DFT results

We ran MACE-MPA-0 (machine-learned potential) on NbIr<sub>2</sub>Al<sub>5</sub> (space group #139) and found that its bulk modulus B<sub>0</sub> is 151 GPa. We ran PBEsol on thortveitite (Sc<sub>2</sub>Si<sub>2</sub>O<sub>7</sub>) (space group #12) (pressure: 10 GPa) and found that its photon energy at which the absorption coefficient reaches 10 μm⁻¹ is 5.404 eV, its reflectivity at 589 nm is 10.42 %, its n(589 nm) is 1.954, its k at 589 nm is 0.000, its n(193 nm) is 2.357 and its k at 193 nm is 0.751. When Sc2Si2O7 (C2/m) at ambient pressure is measured, the refractive index is 1.785 (at 589 nm, middle principal value). When powellite (CaMoO<sub>4</sub>) (+0.8% isotropic strain within the (100) plane) is calculated with PBEsol, the calculated bandgap is 3.3 eV. In experiments on unstrained CaMoO4 (tetragonal scheelite, I41/a), the band gap is 3.79 eV (powder, UV-vis diffuse reflectance). When TiMnRhGe (space group #216) is calculated with BEEF-vdW, the mean atomic volume is 13 Å3/atom. When WPt<sub>6</sub>Sn (space group #123) is calculated with PBEsol, the mean density of states in a window of roughly ±0.2 eV centred on E<sub>F</sub> is 0.816 states/eV per atom, the Voigt–Reuss–Hill shear modulus is 71.36 GPa, the Hill-averaged Young's modulus is 195.6 GPa, the elastic tensor component C<sub>11</sub> is 362.4 GPa, the elastic tensor component C<sub>12</sub> is 214.5 GPa and the elastic tensor component C<sub>13</sub> is 196.3 GPa. We ran PET-MAD-S 1.6 (machine-learned potential) on CsCl-type FeSi ((111)-plane biaxial strain: +1.5%, cell clamped out of plane) and found that its E(ε) − E(0) is 7.642 meV per atom and its average of the two in-plane principal stresses (tension taken as positive) is 7.703 GPa. When V<sub>2</sub>CoAuNi<sub>8</sub> (space group #115) is calculated with r2SCAN (remark: doubtful), the mean density of states in a window of roughly ±0.4 eV centred on E<sub>F</sub> is 0.942 states/eV per atom, the DOS spin polarization near E<sub>F</sub> is -37.29 % and the max. atomic spin moment m<sub>s</sub> is 1.914 μB. When Be<sub>4</sub>CdSnS<sub>6</sub> (space group #10) is calculated with HSE06 (remark: doubtful: it relaxed to a cell whose proportions differ from the given one's by over 8%), the calculated bandgap is 1.3 eV. We ran PBEsol on MnFe3B4 (space group Pmm2) and found that its lowest zone-center optical phonon frequency (negative if imaginary) is 179.9 cm-1. We ran PET-OMat-S (machine-learned potential) on NbCo<sub>4</sub>Mo<sub>5</sub> (space group #123) (remark: doubtful: it relaxed to a cell whose proportions differ from the given one's by over 8%) and found that its elastic tensor component C<sub>11</sub> is 214.7 GPa, its elastic tensor component C<sub>12</sub> is 278.3 GPa, its elastic tensor component C<sub>13</sub> is 148.9 GPa, its elastic tensor component C<sub>33</sub> is 335.6 GPa and its elastic tensor component C<sub>44</sub> is 59.16 GPa. We ran HSE06 on Pt<sub>2</sub>FeNi (space group #44) and found that its calculated bandgap is 0.0 eV. We ran PET-MAD-S 1.6 (machine-learned potential) on Mg<sub>2</sub>Zn<sub>4</sub>SSe<sub>5</sub> (space group #8) (remark: without LO-TO splitting) and found that its highest phonon wavenumber at q = 0 (without LO–TO splitting) is 349 cm-1.